Simulation summary

LDA predicts that Pb4SSeTe2 (space group R3m) (+3% biaxial strain in the (0001) plane) (remark: doubtful: the gap is so narrow that the bands may be crossed or inverted) has a theoretical direct band gap of 0.322 eV.
PBE+D2 predicts that monoclinic manganese phosphorus triselenide (space group C2/m, No. 12) (lattice fixed to that of MnPTe₃) has a theoretical direct band gap of 0.314 eV. In experiments on unstrained MnPSe3 (R-3), the band gap is 2.29 eV (295 K, optical transmission).